DFT results

C26H18Se2 (P-1), at p = 2 GPa
functional: HSE06+D3(BJ)
remark: doubtful: the cell isn't fully relaxed
volume: 9.2 Å³ per atom
experiment: C26H18Se2 (P-1) at ambient pressure: volume = 11.06 Å³/atom (292 K, diffraction)

V2CS (P63/mmc)
functional: MS-PBEl
volume: 11.3 Å³ per atom

IrPtNi2Al4 (I4mm)
functional: HSE06
volume: 13.0 Å³ per atom

CdSc4Ir2 (R-3m)
functional: HSE03
volume: 19.8 Å³ per atom

marcasite-type NiSe2
functional: PBEsol
volume: 17.2 Å³ per atom
experiment: NiSe2 (Pa-3): volume = 17.65 Å³/atom (diffraction)

AlSeCl (Pmmn)
functional: rev-vdW-DF2
volume: 21.7 Å³ per atom

Mn6FeGaO2 (Fm-3m)
functional: PET-OMat-S (machine-learned potential)
volume: 16.2 Å³ per atom

CuAg3Si2Se6 (P1), at p = 4 GPa
functional: PET-OMat-S (machine-learned potential)
volume: 22.1 Å³ per atom

Pb5STe2Se2 (Imm2)
functional: PBEsol
volume: 29.9 Å³ per atom

Pb2Si3O8 (C2/m)
functional: HSE06
volume: 13.7 Å³ per atom

D019 WCo3 (P63/mmc), +1.2% biaxial strain in the (0001) plane
functional: PBEsol
volume: 11.3 Å³ per atom
experiment: unstrained WCo3 (P63/mmc): volume = 11.69 Å³/atom (diffraction)

Ca2RuZnO6 (I4/m)
functional: r2SCAN+D3(BJ)-ATM
volume: 11.3 Å³ per atom

FePt6Au (P4/mmm)
functional: MACE-MPA-0 (machine-learned potential)
volume: 15.5 Å³ per atom

RbYIn2I6 (R3)
functional: HSE06
volume: 49.4 Å³ per atom

FeHf2Si2 (Immm)
functional: r2SCAN
volume: 15.3 Å³ per atom

NiAs-type NbS, relaxed from the NiAs structure type
functional: PET-MAD-S 1.6 (machine-learned potential)
volume: 15.7 Å³ per atom
experiment: volume = 15.42 Å³/atom (diffraction)

BaVSbO6 (P312)
functional: PBEsol
volume: 14.8 Å³ per atom

InAlPSb (R3m)
functional: PBEsol
volume: 27.0 Å³ per atom

Cd7S3Te4 (R3m)
functional: MACE-MPA-0 (machine-learned potential)
volume: 32.1 Å³ per atom

NaNbO3 (P4mm)
functional: r2SCAN
volume: 12.4 Å³ per atom
experiment: NaNbO3 (Pbcm): volume = 11.89 Å³/atom (diffraction)

ZrMo2Se4Te2 (Cm)
functional: r2SCAN+rVV10
volume: 23.8 Å³ per atom

Ca2Ir2Al (Immm), -1.5% uniaxial strain parallel to [001]
functional: MACE-MPA-0 (machine-learned potential)
volume: 20.5 Å³ per atom

Mg3HgS2Se2 (R3m)
functional: SevenNet-0 (machine-learned potential)
volume: 26.0 Å³ per atom

TaNbVN3 (P3m1), +0.5% biaxial strain in the (0001) plane
functional: HSE06
volume: 10.0 Å³ per atom